Calculated properties

compound, symmetry, system, theory, remark, result, experimental value
C15 ZrV₂, -, -, DFT (r2SCAN), -, N(E) within ~0.2 eV of EF 2.105 states/eV per atom, -
MnBi₂SnO₆, Cm, -, DFT (r2SCAN), -, N(E) within ~0.2 eV of EF 0.084 states/eV per atom; spin polarisation near the Fermi level 26.25 %; largest local spin magnetic moment μ_spin 3.939 Bohr magnetons, -
HfTiC2, C2/m, +1.2% biaxial strain in the (100) plane, DFT (PBEsol), -, N(E) within ~0.2 eV of EF 0.150 states/eV per atom; E(ε) − E(0) 5.065 meV per atom; mean in-plane normal stress in the tension-positive convention 6.092 GPa, -
CsCl-type nickel monoaluminide, -, -, DFT (LDA), -, N(E) within ~0.2 eV of EF 0.394 states/eV per atom; average Fermi velocity 7.612 10⁵ m/s; G_VRH 83.23 GPa; polycrystalline Young's modulus (Hill) 216.4 GPa; C11 234.1 GPa; C12 153.2 GPa, "shear modulus 71.5 GPa (B2, 298 K), Young's modulus 183.1 GPa (ultrasonic pulse-echo), C11 212 GPa, C12 137 GPa"
cubic perovskite strontium manganite, -, -, DFT (r2SCAN), not the ground state; doubtful, N(E) within ~0.2 eV of EF 0.105 states/eV per atom; spin polarisation near the Fermi level -33.96 %, -
NbWSe₄, -, isolated sheet, DFT (r2SCAN), -, N(E) within ~0.2 eV of EF 0.515 states/eV per atom, -
RuIr₂Ni, P3m1, -, DFT (PBEsol), -, N(E) within ~0.2 eV of EF 1.199 states/eV per atom; average Fermi velocity 3.568 10⁵ m/s; polarization-averaged intraband plasma energy 6.661 eV; in-plane Drude plasma frequency 6.870 eV; intraband plasma energy for polarisation parallel to the c axis 6.221 eV; direction-averaged resistivity scaling figure of merit (ρ0λ) 5.361 10⁻¹⁶ Ω m², -
Pb₂HfTaO₆, P4/mmm, -, DFT (PBE), -, N(E) within ~0.2 eV of EF 0.357 states/eV per atom, -
ordered InSbSe₀.₅Te₂.₅, Pm, -, DFT (LDA), doubtful, N(E) within ~0.2 eV of EF 0.151 states/eV per atom, -
Cr4SeTe3, P4mm, -, PBE+D3(BJ), -, N(E) within ~0.2 eV of EF 0.753 states/eV per atom; spin polarisation near the Fermi level 53.58 %; largest local spin magnetic moment μ_spin 0.403 Bohr magnetons, -
BiRuO3, R3c, -, LAK, -, N(E) within ~0.2 eV of EF 0.606 states/eV per atom, -
ZrSnTe₄, P-3m1, -, r²SCAN+D3(BJ), -, N(E) within ~0.2 eV of EF 0.250 states/eV per atom, -
CuAl₂SiO₆, P-3m1, -, optB88-vdW, -, N(E) within ~0.2 eV of EF 0.299 states/eV per atom; spin polarisation near the Fermi level -96.05 %; largest local spin magnetic moment μ_spin 0.617 Bohr magnetons, -
CrTaS₄, P-6m2, P = 0.5 GPa, rev-vdW-DF2, -, N(E) within ~0.2 eV of EF 0.432 states/eV per atom, -
HfVN2, P4/mmm, -, DFT (PBE), not the ground state, N(E) within ~0.2 eV of EF 0.706 states/eV per atom; average Fermi velocity 3.764 10⁵ m/s; spin polarisation near the Fermi level 46.85 %; largest local spin magnetic moment μ_spin 1.228 Bohr magnetons, -
Ca₂TiBiO₆, Fm-3m, same cell size and shape as Sr₂TiBiO₆, DFT (r2SCAN), -, N(E) within ~0.2 eV of EF 0.187 states/eV per atom, -
IrAs, P6₃/mmc, -, DFT (r2SCAN), -, N(E) within ~0.2 eV of EF 0.517 states/eV per atom; average Fermi velocity 7.296 10⁵ m/s, -
Zn3In2, R-3m, -, DFT (LDA), -, N(E) within ~0.2 eV of EF 0.316 states/eV per atom, -
GeSiCSn, Pmm2, -, DFT (PBE), -, N(E) within ~0.2 eV of EF 0.291 states/eV per atom; average Fermi velocity 7.914 10⁵ m/s, -
Bi₂MnFeO₆, R3, "+2% biaxial strain in (0001), no Poisson relaxation", DFT (PBEsol), -, N(E) within ~0.2 eV of EF 0.449 states/eV per atom; spin polarisation near the Fermi level -90.17 %; largest local spin magnetic moment μ_spin 3.491 Bohr magnetons; E(ε) − E(0) 9.600 meV per atom; mean in-plane normal stress in the tension-positive convention 6.653 GPa, -
Zr3Nb2C5, I4/mmm, on the lattice of Ta3Nb2C5, DFT (r2SCAN), -, N(E) within ~0.2 eV of EF 0.262 states/eV per atom, -
cubic perovskite CaMoO₃, Pm-3m, -, DFT (PBEsol), doubtful, N(E) within ~0.2 eV of EF 0.342 states/eV per atom, -
ordered Sn₀.₅Ge₀.₅, P6₃/mmc, -, vdW-DF-C09, -, N(E) within ~0.2 eV of EF 0.541 states/eV per atom; average Fermi velocity 10.51 10⁵ m/s, -
SiGe, P63/mmc, -, RPBE, doubtful, N(E) within ~0.2 eV of EF 0.352 states/eV per atom, -